Calculated properties

Calculations on tetragonal Be4CdTe5 (I-4m2, No. 119) with GGA-PBEsol yield a static refractive index n(0) averaged over directions of 2.810. Calculations on monoclinic Lu2BiAsO8 (C2, No. 5) with r²SCAN yield an a of 7.205 Å, a b-axis lattice constant of 11.04 Å, a c lattice constant of 5.066 Å, a theoretical density of 8.734 g/cm3, a mean distance to the closest neighbouring atom of 1.922 Å and a lattice parameter β (conventional cell) of 134.0 °. With r²SCAN, we obtain for HfNb4 (R-3m) (remark: without LO-TO splitting) a highest-frequency Γ mode without LO–TO splitting of 174 1/cm. Calculations on monoclinic TiWGe2Si2 (C2, No. 5) with HSE yield a near-Fermi-level density of states (DOS, window half-width ≈ 0.2 eV) of 0.194 states/eV per atom. With HSE, we obtain for triclinic Ag2TlGaSSe3 (P1, No. 1) a computed bandgap energy of 0.82 eV. Calculations on rhombohedral KNbO3 with SevenNet-l3i5 (machine-learned potential) yield a volume of 13.7 Å³/atom. In experiments on KNbO3 (P4mm), the volume is 12.98 Å³/atom (diffraction). With GW (G0W0@HSE06), we obtain for monoclinic SnSi2 (C2/m, No. 12) a computed bandgap energy of 0.80 eV. With EAM (force field), we obtain for tetragonal Fe2Cu3 (I4/mmm, No. 139) an arithmetic mean of the Voigt and Reuss shear moduli of 37.92 GPa, a Young's modulus (Voigt–Reuss–Hill average) of 103.6 GPa, an elastic stiffness constant C11 of 214.8 GPa, an elastic stiffness constant C12 of 53.72 GPa, an elastic stiffness constant C13 of 116.8 GPa and an elastic stiffness constant C33 of 152.5 GPa. Calculations on monoclinic SrSb2 (P21/m, No. 11) with vdW-DF-cx yield a near-Fermi-level density of states (DOS, window half-width ≈ 0.4 eV) of 0.308 states/eV per atom. With PET-MAD-S 1.6 (machine-learned potential), we obtain for Cs4AuHCl2 (P2/m) a lowest zone-center optical phonon frequency (negative if imaginary) of 25.41 1/cm. Calculations on orthorhombic TaMo5 (Cmmm, No. 65) (pressure: 10 GPa) with r2SCAN+D3(BJ)-ATM yield a volume of 15.3 Å³/atom. With HSE, we obtain for In3NAs2 (P3m1) a lowest zone-center optical phonon frequency (negative if imaginary) of 38.32 1/cm. With HSE, we obtain for tetragonal Cu2GaBS4 (I-4, No. 82) an E_f of -0.59 eV atom⁻¹. With r2SCAN+rVV10, we obtain for orthorhombic Ru2AgCu3 (Amm2, No. 38) an E_f of 0.47 eV atom⁻¹. With GGA-PBEsol, we obtain for orthorhombic LaPdIn2Si (Imm2, No. 44) an intrinsic resistivity at 300 K of 29.6 micro-ohm cm. With GGA-PBEsol, we obtain for tetragonal ScRhPtIn (I-4m2, No. 119) an E_f of -0.89 eV atom⁻¹. With WC, we obtain for cubic CaAg5 (F-43m, No. 216) a computed bandgap energy of 0.00 eV. With MACE-MPA-0 (machine-learned potential), we obtain for Sr2TiRuO6 (Fm-3m) a volume of 12.5 Å³/atom. Calculations on tetragonal Cu3Ga2Al (P4/mmm, No. 123) with GGA-PBEsol yield an E_f of -0.07 eV atom⁻¹. Calculations on tetragonal Li2MgGeS4 (I-4, No. 82) with r2SCAN+SOC yield an E_f of -1.22 eV atom⁻¹. Calculations on Mg3ZnSe4 (R-3m) (at 10 GPa) with GGA-PBEsol yield a computed minimum vertical band gap of 1.415 eV. Calculations on monoclinic ScGaAl2N4 (P2/m, No. 10) with r²SCAN yield a lowest zone-center optical phonon frequency (negative if imaginary) of 157.4 1/cm, an isotropic average of the lattice thermal conductivity tensor at 300 K of 12.75 W m⁻¹ K⁻¹ and an average κL at 300 K (isotopically pure) of 12.79 W m⁻¹ K⁻¹. With LDA, we obtain for hexagonal Y3PdAl3Si2 (P-62m, No. 189) an E_f of -0.87 eV atom⁻¹. Calculations on rhombohedral InSbGeTe4 (R3m, No. 160) (biaxially strained by +2% in the (0001) plane) with rVV10 yield a volume of 32.4 Å³/atom. With LDA+U, we obtain for trigonal SrCoO6Br (P312, No. 149) (remark: without LO-TO splitting) a highest-frequency Γ mode without LO–TO splitting of 709 1/cm. Calculations on VW (Cmmm) with r²SCAN yield a volume of 14.6 Å³/atom. With r2SCAN+D3(BJ), we obtain for Mg2PdO4 (Cmmm) an orientationally averaged effective hole mass (harmonic average) of 1.891 m₀. Calculations on CrB-type VB (Cmcm, No. 63) with LAK yield a computed bandgap energy of 0.00 eV. Experiment gives it a band gap of 0 eV (metallic, no gap). Calculations on TaCo2Al3 (P4/mmm) with MACE-MPA-0 (machine-learned potential) yield a frequency of the highest optical mode at Γ in the computed cell of 363.6 1/cm. With GGA-PBEsol, we obtain for ZrPdCu (I4mm) a volume of 15.9 Å³/atom. Calculations on tetragonal Ba3Lu2O6 (I4/mmm, No. 139) (cell parameters taken from Ba3In2O6) with HSE yield a computed minimum vertical band gap of 3.861 eV. With HISS, we obtain for tetragonal LuTe (P4/nmm, No. 129) a near-Fermi-level density of states (DOS, window half-width ≈ 0.2 eV) of 0.439 states/eV per atom and an average electron speed at the Fermi level of 5.860 10⁵ m/s.